GeSi2 (Imm2), (010) slab, H-terminated 11.8 Å slab by HSE06@PBE → calculated smallest direct gap 1.585 eV
YSc2InN4 (I4/mmm), (100) slab, 7.0-Å-thick slab by RPBE → calculated smallest direct gap 1.083 eV
InGaAlAs3 (P3m1), (11-20) slab, 4.1-Å-thick slab by HSE06@PBE → calculated smallest direct gap 2.449 eV
CoAlO3 (R-3), (11-20) slab, 9.6-Å-thick slab by GGA-PBEsol → calculated smallest direct gap 0.234 eV
PbSnS2 (R-3m) by HSEsol → calculated smallest direct gap 0.291 eV
aluminum oxide (Al2O3) (Pbcn), (010) slab, 9.6-Å-thick slab by HSE → calculated smallest direct gap 4.200 eV; vs experimental value: bulk Al2O3 (α, R-3c): band gap 8.8 eV (direct)
rhombohedral boron nitride, 2D form, 3-layer by rev-vdW-DF2 → calculated smallest direct gap 4.403 eV; vs experimental value: BN (hexagonal layered, P63/mmc): smallest direct gap 6.36 eV (film, 300 K, photocurrent excitation spectroscopy)
beta-silicon nitride, (0001) slab, 7.2-Å-thick slab by HSE06@PBE → calculated smallest direct gap 3.321 eV; vs experimental value: bulk Si3N4 (Fd-3m): band gap 4.85 eV (powder, soft X-ray emission and absorption)